MgZr2N2Cl4 (P-3m1) was studied in r2SCAN+rVV10, where its volume equals 19 Å³ per atom. Within HSE, Li2CaTiO4 (I-42m) is found to have a volume of 11 Å³ per atom. Within r²SCAN, TiCo6Ge6 (P6/mmm) is found to have a volume of 13 Å³ per atom. MgMnSi2O6 (C2/c) was studied in r2SCAN+U, where its volume equals 11 Å³ per atom. Tl2Zn3Se4 (Ibam) was studied in r2SCAN+rVV10, where its volume equals 25 Å³ per atom. CaSiB3 (P4/mbm) was studied in r²SCAN, where its volume equals 13 Å³ per atom. Ge(SeO3)2 (P21/c) was studied in r²SCAN, where its volume equals 14 Å³ per atom. Experiment gives Zn3MoN4 (Pmn21) a volume of 12.33 Å³/atom (295 K, diffraction). wurtzite-derived Zn3MoN4 was studied in r²SCAN, where its volume equals 12 Å³ per atom. Within r²SCAN, Ir2BeAl (P4/mmm) is found to have a volume of 12 Å³ per atom. When Mn3NiN (Pm-3m) is measured, the volume is 11.74 Å³/atom (diffraction). Mn3NiN (manganese nickel nitride) (P21/m) was studied in r2SCAN+rVV10, where its volume equals 12 Å³ per atom. In experiments on LuB2 (P6/mmm), the volume is 11.26 Å³/atom (diffraction). Within GGA-PBE, AlB2-type LuB2 (P6/mmm) is found to have a volume of 11 Å³ per atom. Rb2MnBr4 (I4/mmm) was studied in r²SCAN, where its volume equals 35 Å³ per atom.